First-principles data

orthorhombic barium bromoiodide (BaIBr) [Pnma, orthorhombic] by DFT-HSE06 => calculated band gap 4.5 eV [expt.: optical gap = 5.3 eV (78 K)]
tetragonal Sr2NiRuO6 (strontium nickel ruthenium oxide) [I4/m, tetragonal] by r2SCAN+U => largest site-resolved magnetic moment 1.72 Bohr magnetons, magnetisation μ_0M 0.39 T, absolute spin polarisation at the Fermi level 100 %, energy advantage of parallel spin alignment over the best alternative arrangement 27 meV per magnetic atom
monoclinic FeVF4 (iron vanadium fluoride) [P2_1/c, monoclinic] by r2SCAN+U => calculated band gap 2.2 eV
cubic Mn3CrO6 (manganese chromium oxide) [Ia-3, cubic] by DFT-r2SCAN => ΔE_f -2.2 eV atom⁻¹
tetragonal U-Os-Ir compound U2OsIr5 [P4/mmm, tetragonal] by DFT-r2SCAN => magnetic moment 0.0 Bohr magnetons per atom
hexagonal Sm-Cu-Bi compound Sm5CuBi3 [P-62m, hexagonal] by DFT-r2SCAN => ΔE_f -0.8 eV atom⁻¹
tetragonal Zr-Co-Cu-Sn compound Zr2Co3CuSn2 [P-4m2, tetragonal] by DFT-r2SCAN => average volume per atom 16 Å³/atom
trigonal Mn-Ni-Al compound MnNi3Al2 [P-3m1, trigonal] by DFT-r2SCAN => largest site-resolved magnetic moment 3.61 Bohr magnetons, magnetisation μ_0M 0.00 T, absolute spin polarisation at the Fermi level 0.0 %, energy advantage of parallel spin alignment over the best alternative arrangement -13 meV per magnetic atom
trigonal CrAlO4H2 [P-3m1, trigonal] by r2SCAN+rVV10 => largest site-resolved magnetic moment 2.36 Bohr magnetons, magnetisation μ_0M 0.00 T, energy advantage of parallel spin alignment over the best alternative arrangement -57 meV per magnetic atom
triclinic RhNbO4 (rhodium niobium oxide) [P-1, triclinic] by DFT-r2SCAN => average volume per atom 11 Å³/atom
tetragonal GaAgGeSe4 [I-4, tetragonal] by r2SCAN+rVV10 => average volume per atom 25 Å³/atom
cubic Li2AuGe (lithium gold germanide) [F-43m, cubic] by DFT-PBE => average volume per atom 15 Å³/atom [expt.: volume = 14.68 Å³/atom (diffraction)]
K3NaCr2O10 [C2/m], no spin by DFT-PBE => average volume per atom 16 Å³/atom
MgZnTe2 [I-42d] by an optimally tuned hybrid with spin-orbit coupling => calculated band gap 3.2 eV
hexagonal Hf-Pt-Al compound Hf2PtAl3 [P6_3/mmc, hexagonal] by DFT-r2SCAN => ΔE_f -0.8 eV atom⁻¹
triclinic Pb3I5Br [P-1, triclinic] by DFT-PBE => magnetic moment 0.0 Bohr magnetons per atom
monoclinic Cs3AlO3 (cesium aluminum oxide) [P2_1/c, monoclinic] by DFT-r2SCAN => magnetic moment 0.0 Bohr magnetons per atom
monoclinic Cs2Co2Sn3O10 (cesium cobalt tin oxide) [C2/m, monoclinic] by DFT-r2SCAN => ΔE_f -1.6 eV atom⁻¹
triclinic Ra2P2PoS5 [P-1, triclinic] by r2SCAN+D4 => magnetic moment 0.0 Bohr magnetons per atom
trigonal Ni8Te3 (nickel telluride) [P-3m1, trigonal] by r2SCAN+rVV10 (remark: the magnetic order is undecided) => largest site-resolved magnetic moment 0.07 Bohr magnetons, magnetisation μ_0M 0.03 T, absolute spin polarisation at the Fermi level 5 %, energy advantage of parallel spin alignment over the best alternative arrangement 0.2 meV per magnetic atom
orthorhombic KLuHf2O6 (potassium lutetium hafnium oxide) [Pmc2_1, orthorhombic] by DFT-PBE => mass density 8.39 g/cm^3, energy relative to the most stable decomposition products 26 meV atom⁻¹, atomization energy per atom 6.85 eV atom⁻¹
monoclinic Ag3P11 (silver phosphide) [Cm, monoclinic] by DFT-PBE => magnetic moment 0.0 Bohr magnetons per atom
monoclinic erbium(III) chloride (ErCl3) [C2/m, monoclinic] by optB86b-vdW (remark: 4f moments left out) => magnetic moment 0.0 Bohr magnetons per atom
tetragonal ZrCrSi (zirconium chromium silicide) [P4/nmm, tetragonal] by DFT-PBE => B_0 126 GPa